Simulation summary

Task: estimate the N12 result for rock-salt GaN (Fm-3m) (+0.75% biaxial strain in the (110) plane).
Answer: theoretical smallest direct gap 2.678 eV
When unstrained GaN (2H, P63mc) is measured, the band gap is 3.39 eV (300 K).

Q: What does RS-DDH give for NaNbO3 (P4mm, #99) (+5.4% shear strain between [001] and [110])?
A: The theoretical smallest direct gap is 4.800 eV.
Experiment gives unstrained NaNbO3 (Pbcm) a smallest direct gap of 4.45 eV (295 K, spectroscopic ellipsometry).

Task: estimate the hybrid DFT (HSE06) result for InGa4AlAs6 (Pmm2, #25) (on the lattice of InGa4AlP6).
Answer: theoretical smallest direct gap 1.888 eV and median energy of the optical transitions 5.404 eV

Q: What does hybrid DFT (HSE06) give for BiNbO4 (P-1, #2) (+1% biaxial strain in the (010) plane)?
A: The theoretical smallest direct gap is 3.933 eV.
Experimentally, BiNbO4 (P-1) has an optical gap of 3.36 eV (at an unstated temperature, by diffuse reflectance, on a polycrystal).

Task: estimate the r2SCAN+rVV10 result for SrBr2 (R-3m).
Answer: theoretical smallest direct gap 4.856 eV

Task: estimate the r2SCANh result for Hf2ZrSnS8 (P1, #1) (at 1.5 GPa).
Answer: theoretical smallest direct gap 1.588 eV

Q: What does DFT (LDA) give for Pb3Cl4Br2 (P-3m1, #164)?
A: The theoretical smallest direct gap is 2.905 eV.

Task: estimate the hybrid DFT (HSE06) result for CuGaSi2O6 (R3, #146).
Answer: theoretical smallest direct gap 2.678 eV

Task: estimate the rev-vdW-DF2 result for ordered Sc2S1.5Te1.5 (Cm, #8).
Answer: theoretical smallest direct gap 0.284 eV

Task: estimate the AM05 result for Pb3Ti2SnO9 (Cm) (-4.5% uniaxial strain along [001]).
Answer: theoretical smallest direct gap 2.483 eV

Task: estimate the evGW@r2SCAN result for YAuOS (Cmme, #67) (+2% biaxial strain in the (001) plane).
Answer: theoretical smallest direct gap 1.144 eV

Task: estimate the DFT (LDA) result for C8H24In2N2 (P21/c, #14) (on the lattice of C8H24Al2N2).
Answer: theoretical smallest direct gap 4.022 eV

Q: What does SCAN0 give for AuRhO2 (R-3m, #166) (+5.4% shear strain between [1-100] and [0001]) (remark: doubtful)?
A: The theoretical smallest direct gap is 3.437 eV.

Q: What does DSH give for Rb3NaAu2Sb2 (Pm, #6) (on the lattice of K3NaAu2Sb2)?
A: The theoretical smallest direct gap is 1.714 eV.

Task: estimate the DFT (LDA) result for F (R-3m, #166) (at 8 GPa).
Answer: theoretical smallest direct gap 1.932 eV

Q: What does DFT (LDA) give for RaPtCl6 (R-3m) (+1.5% biaxial strain in the (0001) plane)?
A: The theoretical smallest direct gap is 1.658 eV.

Task: estimate the hybrid DFT (HSE06) result for GaGeP (P3m1, #156).
Answer: theoretical smallest direct gap 1.588 eV and median energy of the optical transitions 4.763 eV

Q: What does SOGGA give for BaCaScNbO6 (R3, #146)?
A: The theoretical smallest direct gap is 3.237 eV.

Task: estimate the HSEsol result for SrCu2O2 (I41/amd).
Answer: theoretical smallest direct gap 3.118 eV
Experiment gives it a band gap of 3.3 eV (298 K).

Task: estimate the DD-RSH-CAM result for scheelite SrWO4 (I41/a, #88) (+1.5% uniaxial strain along [110]).
Answer: theoretical smallest direct gap 7.759 eV

Q: What does DFT (LDA) give for a sheet of TiS2 (+3% biaxial strain in its plane) (remark: doubtful: the gap is so narrow that the bands may be crossed or inverted)?
A: The theoretical smallest direct gap is 0.359 eV.

Q: What does HSE06+D3 give for GeH3Cl (Cmc21, #36) (at 4 GPa)?
A: The theoretical smallest direct gap is 6.045 eV.

Task: estimate the hybrid DFT (HSE06) result for Ca2SiS4 (P21/m) (on the lattice of Sr2SiS4).
Answer: theoretical smallest direct gap 3.968 eV

Q: What does hybrid DFT (HSE06) give for LaKF4 (P4/mmm, #123)?
A: The theoretical smallest direct gap is 9.279 eV.

Q: What does DFT-PBEsol give for BiScO3 (R3c, #161)?
A: The theoretical smallest direct gap is 3.150 eV.

Task: estimate the TPSSh result for Zr2Sn2S5Se3 (P3m1, #156) (at 2 GPa).
Answer: theoretical smallest direct gap 1.870 eV

Task: estimate the hybrid DFT (HSE06) result for GaAl4BP6 (Cm) (+3% uniaxial strain along [010], other dimensions held).
Answer: theoretical smallest direct gap 1.832 eV and hole mass (harmonic mean over directions) 0.373 m_e

Task: estimate the DFT-PBEsol result for Zn2TiTe4 (I-42m, #121).
Answer: theoretical smallest direct gap 0.856 eV

Task: estimate the HSE06+D3(BJ) result for C10H6O6 (C2/c, #15).
Answer: theoretical smallest direct gap 3.516 eV

Q: What does r2SCAN+D4 give for phenanthrene (C14H10) (at 2 GPa)?
A: The theoretical smallest direct gap is 2.781 eV.

Task: estimate the r2SCAN0 result for stannite-type Cu2CdSnTe4.
Answer: theoretical smallest direct gap 1.430 eV

Q: What does hybrid DFT (HSE06) give for La2Si2O7 (Fd-3m, #227)?
A: The theoretical smallest direct gap is 5.781 eV.